First-principles data

* ordered In₀.₅Ga₀.₅Te, sheet: PBE0@PBE electron affinity 3.38 eV
* VTaHfC3 (P3m1): PET-OMat-S (machine-learned potential) lowest optical phonon at the zone centre (negative if imaginary) 108.4 cm⁻¹
* ScGaNb2O8 (C222): r2SCAN (remark: doubtful) hole mass (harmonic mean over directions) 5.844 m_e
* GeHfN₄Si (Pm): LDA mean electron mass 0.38 electron masses
* ZrSiO4 (Cmmm): WC lowest optical phonon at the zone centre (negative if imaginary) 119.3 cm⁻¹
* Cr₃P (I4̄2m), (110) plane strained biaxially by -1%: PBE volume 11.3 Å³ per atom
* KScHf2O6 (Amm2): MACE-MPA-0 (machine-learned potential) volume 14.1 Å³ per atom
* N₃TaWZr (P3m1), external pressure of 20 GPa: rVV10 density of states within about 0.2 eV of the Fermi level 0.416 states/eV per atom
* ZrTaN2 (P-3m1): PBE elastic Debye temperature 595.3 K
* CuO₄Sn₃, sheet, uniaxially strained in-plane by +6%, normal to a shortest lattice vector: HSE03 largest spin moment on one atom 0.679 μB
* ordered Sc₀.₈In₀.₂N (Immm): PET-OMat-S+D3(BJ) (machine-learned potential) volume 11.5 Å³ per atom
* ScGa3O6 (P-3m1): MACE-MPA-0 (machine-learned potential) energy of formation -2.38 eV per atom
* AgTaO3 (Pm-3m), on the lattice of KTaO3: HSE06@PBE theoretical smallest direct gap 4.119 eV
* In5P3As2 (R3m), -2.4% biaxial strain in the (0001) plane: PBEsol (remark: doubtful: the gap is so narrow that the bands may be crossed or inverted) theoretical band gap 0.10 eV [observed: In5P3As2 (alloy, F-43m): band gap = 0.93 eV (film, 4 K, photoluminescence)]
* perovskite-type BInSc₃: PBE bulk modulus 78 GPa
* iridarsenite (IrAs2) (P21/c): SevenNet-l3i5 (machine-learned potential) volume 18.1 Å³ per atom [observed: volume = 17.34 Å³/atom (diffraction)]